Calculated properties

At the MACE-MPA-0 (machine-learned potential) level, LaFe<sub>4</sub>Al<sub>8</sub> (space group I4/mmm) (pressurized to 5 GPa) shows a G<sub>VRH</sub> of 79.65 GPa, a polycrystalline Young's modulus (Hill) of 198.5 GPa, a c<sub>11</sub> of 268.7 GPa, a c<sub>12</sub> of 31.99 GPa, a c<sub>13</sub> of 67.44 GPa and a c<sub>33</sub> of 312.1 GPa. At the GW (G0W0 from r²SCAN) level, Bi<sub>3</sub>GaS<sub>3</sub>Te<sub>3</sub> (space group Pm) (+2.4% equibiaxial strain in (001)) shows a theoretical E<sub>g</sub> of 1.10 eV. At the HSE level, Yb<sub>6</sub>O<sub>6</sub>SeS<sub>2</sub> (space group P-31m) (remark: 4f levels left out) shows a theoretical E<sub>g</sub> of 3.71 eV. According to BEEF-vdW, FeCu<sub>4</sub>S<sub>5</sub> (space group I-4) has a V/N of 18.2 Å³ per atom. At the HSE level, Cd<sub>4</sub>Mg<sub>3</sub>S<sub>6</sub>Se (space group R3m) shows a theoretical direct gap E<sub>g</sub>,dir of 2.610 eV. According to rVV10, XeC<sub>2</sub>O<sub>4</sub>F<sub>2</sub> (space group C2/m) (under biaxial strain of -4.5% in the (100) plane, other dimensions fixed) has a lowest zone-center optical phonon frequency (negative if imaginary) of 60.68 1/cm. According to SevenNet-0 (machine-learned potential), SmAsSe (space group P4/nmm) (-2.4% equibiaxial strain in (001)) has an E(ε) − E(0) of 13.40 meV/atom and a half-trace of the in-plane stress tensor (compression negative) of -3.837 GPa. According to AM05, KAlTe2 (space group Cccm) has a conduction-band effective mass of 0.62 m_e. At the GGA-PBEsol level, NaYPo<sub>2</sub> (space group R-3m) shows a c<sub>33</sub> of 39.69 GPa, a c<sub>44</sub> of 16.61 GPa, a Poisson's ratio (Voigt–Reuss–Hill average) of 0.258, a speed of sound (longitudinal, polycrystalline) of 2.769 km/s, a transverse elastic wave velocity in the polycrystal of 1.582 km/s and a Debye temperature derived from elastic moduli of 163.4 K. According to GGA-PBEsol, Ca<sub>2</sub>TaO<sub>3</sub> (space group Immm) (pressurized to 4 GPa) has a near-Fermi-level density of states (DOS, window half-width ≈ 0.2 eV) of 0.371 states/eV per atom. According to r²SCAN, AlB<sub>6</sub>As<sub>7</sub> (space group R3) has a theoretical E<sub>g</sub> of 1.40 eV. According to MACE-MPA-0 (machine-learned potential), CrNi<sub>7</sub> (space group Fm-3m) has a V/N of 11.1 Å³ per atom. At the GGA-PBEsol level, BaSbAs<sub>2</sub> (space group C2/m) (pressurized to 1 GPa) shows a V/N of 27.9 Å³ per atom. At the r²SCAN level, Fe<sub>3</sub>Al<sub>2</sub> (space group Fdd2) (-1.6% equibiaxial strain in (010)) shows a spin polarization near the Fermi level of -42.46 % and a highest spin magnetic moment among all atomic sites of 2.445 μ_B. According to HSE, SrCo2SiGe (space group I4mm) (remark: doubtful: a missing or small moment may come from starting with too little spin, or none) has a c<sub>33</sub> of 84.89 GPa and a c<sub>44</sub> of 77.43 GPa. According to GW (G0W0 from PBEsol), Al<sub>7</sub>PAs<sub>2</sub>Sb<sub>4</sub> (space group R3m) (pressurized to 6 GPa) has a theoretical E<sub>g</sub> of 1.05 eV. According to vdW-DF-C09, CCl<sub>3</sub>F<sub>3</sub>Si (space group C2/m) (uniaxially strained by +0.8% along [100]) has a theoretical direct gap E<sub>g</sub>,dir of 6.311 eV. At the SOGGA level, La<sub>4</sub>NiPdSn<sub>8</sub> (space group Cm) shows a theoretical E<sub>g</sub> of 0.00 eV. At the HSE level, Ag<sub>4</sub>Ge (space group P4/nbm) shows a formation enthalpy of 0.17 eV/atom. According to r²SCAN, Mn<sub>2</sub>GeBr<sub>6</sub> (space group P-31m) (P-31m-type order, 67% pairs of dissimilar atoms) has a highest spin magnetic moment among all atomic sites of 4.409 μ_B. At the r²SCAN+rVV10 level, NbW<sub>2</sub>MoS<sub>8</sub> (space group P3m1) (uniaxially strained by +2.4% along [1-100]) shows a ⟨ε<sub>⊥</sub>⟩ of -0.468 %. As measured, Mn3Ga (I4/mmm) has an ordered moment of 3 μB (powder, for Mn, neutron diffraction). At the r²SCAN-L level, cubic Mn3Ga (space group Fm-3m) shows a near-Fermi-level density of states (DOS, window half-width ≈ 0.2 eV) of 0.684 states/eV per atom, a ⟨v<sub>F</sub>⟩ of 2.115 10⁵ m/s and a highest spin magnetic moment among all atomic sites of 3.067 μ_B. At the BLYP level, VRu<sub>2</sub>Ga (space group Pm-3m) (remark: doubtful: it includes the strain energy of another functional's geometry) shows a relative energy E<sub>rel</sub> (reference: Fm-3m ordering) of 36.62 meV/atom. According to r²SCAN, Zr<sub>4</sub>MnPdP<sub>2</sub> (space group Pm) has a near-Fermi-level density of states (DOS, window half-width ≈ 0.2 eV) of 0.562 states/eV per atom, a spin polarization near the Fermi level of 4.73 % and a highest spin magnetic moment among all atomic sites of 2.781 μ_B.